DFT-r2SCAN run on ordered Na2MgSe0.5S1.5 (#1) finished: mean atomic volume = 25.3 Å^3/atom
DFT-r2SCAN run on ordered HfSe1.5S0.5, ultrathin sheet finished: ionization potential (IP) = 5.91 eV
DFT-r2SCAN run on CuInSiO4 (I212121) finished: a-axis length = 6.555 Å, cell length b = 6.777 Å, length of lattice vector c = 7.724 Å, crystallographic density Dx = 5.234 g/cm³, avg. NN distance rNN = 1.762 Å, shortest Si–neighbor distance in the first coordination shell = 1.638 Å
MACE-MPA-0+D3(BJ) (machine-learned potential) run on ordered ZnS0.25Se0.75 (#9) finished: ΔE relative to the Cm ordered structure (42% unlike pairs) = 0.001 meV atom⁻¹
DFT-PBEsol run on ordered Sn1.5Ge1.5N4 (#6), +0.75% equibiaxial strain in (001) finished: mean atomic volume = 14.4 Å^3/atom
PW91 run on beta-quartz O2Si finished: calculated band gap = 5.88 eV [experiment: O2Si (hexagonal, P3121): band gap 8.9 eV (direct)]
vdW-DF-cx run on BP (#194), [1-100] axis strained uniaxially by +0.5% finished: strain energy Es = 0.459 meV atom⁻¹, longitudinal stress in uniaxial tension (+) or compression (−) = 1.878 GPa
DFT-PBEsol run on S3Se3Sn2Ta (#156) finished: calculated band gap = 0.00 eV
PET-MAD-S 1.6 (machine-learned potential) run on ordered Mg0.125Cd0.875S0.75Se0.25 (#156) finished: enthalpy of formation = -0.91 eV atom⁻¹
PBE+U run on FeO8Sr4W (#65) finished: enthalpy of formation = -2.77 eV atom⁻¹
DFT-r2SCAN run on AuInSe (#67) finished: calculated band gap = 0.00 eV
DFT-PBEsol run on Al2CoNi (#123), at the lattice parameters of RuCoAl2 finished: calculated band gap = 0.00 eV
DFT (LDA) run on AlCuPt2 (#123) finished: calculated band gap = 0.00 eV
rev-vdW-DF2 run on Al3Rh (#221) finished: density of states within about 0.2 eV of the Fermi energy = 0.316 states/eV per atom, Fermi velocity averaged over the Fermi surface = 6.281 10⁵ m/s, G_VRH = 43.00 GPa, E_VRH = 116.7 GPa, c11 = 201.4 GPa, c12 = 102.9 GPa
DFT-PBE run on CrMo4NiP6 (#12) finished: magnetic moment = 0.00 Bohr magnetons per atom
PET-OMAD-S+D3(BJ) (machine-learned potential) run on vacancy-ordered double perovskite Cs2SnCl6 (Fm-3m), +1% biaxial strain in the (001) plane finished: wavenumber of the lowest-lying optical phonon at the Brillouin zone centre (negative if imaginary) = 52.40 1/cm
PBE+D3(BJ) run on Sb3ScSe4Te2 (#160) finished: a-axis length = 4.047 Å, length of lattice vector c = 57.37 Å, crystallographic density Dx = 6.008 g/cm³, avg. NN distance rNN = 2.850 Å
LAK run on HfO8SiTi2 (#47) finished: hole effective mass mh* harmonically averaged over directions = 2.355 m₀
LDA (VWN) run on NiAs-type CrTe (#194), +5.4% [1-100]/[0001] shear strain finished: magnetic moment = 1.86 Bohr magnetons per atom [experiment: unstrained CrTe (NiAs-type hexagonal, P63/mmc): saturation moment per atom 1.15 μB (2 K, vibrating sample magnetometry)]
PBE+D3(BJ) run on ordered In0.25Al0.75N (#8), uniaxial [001] strain of +1%, laterally clamped finished: strain energy Es = 1.111 meV atom⁻¹, longitudinal stress in uniaxial tension (+) or compression (−) = 3.030 GPa
DFT-PBE run on ordered Ge1.5Si1.5C (#160) finished: density of states within about 0.2 eV of the Fermi energy = 0.157 states/eV per atom
DFT-PBEsol run on NbTaMo2 (Fm-3m) finished: mean atomic volume = 16.3 Å^3/atom
PBE+U run on F6MnRb3 (#139) finished: largest atomic spin magnetic moment = 3.775 μB
PET-OMat-S (machine-learned potential) run on Ni2In2Bi (P3m1) finished: mean atomic volume = 19.9 Å^3/atom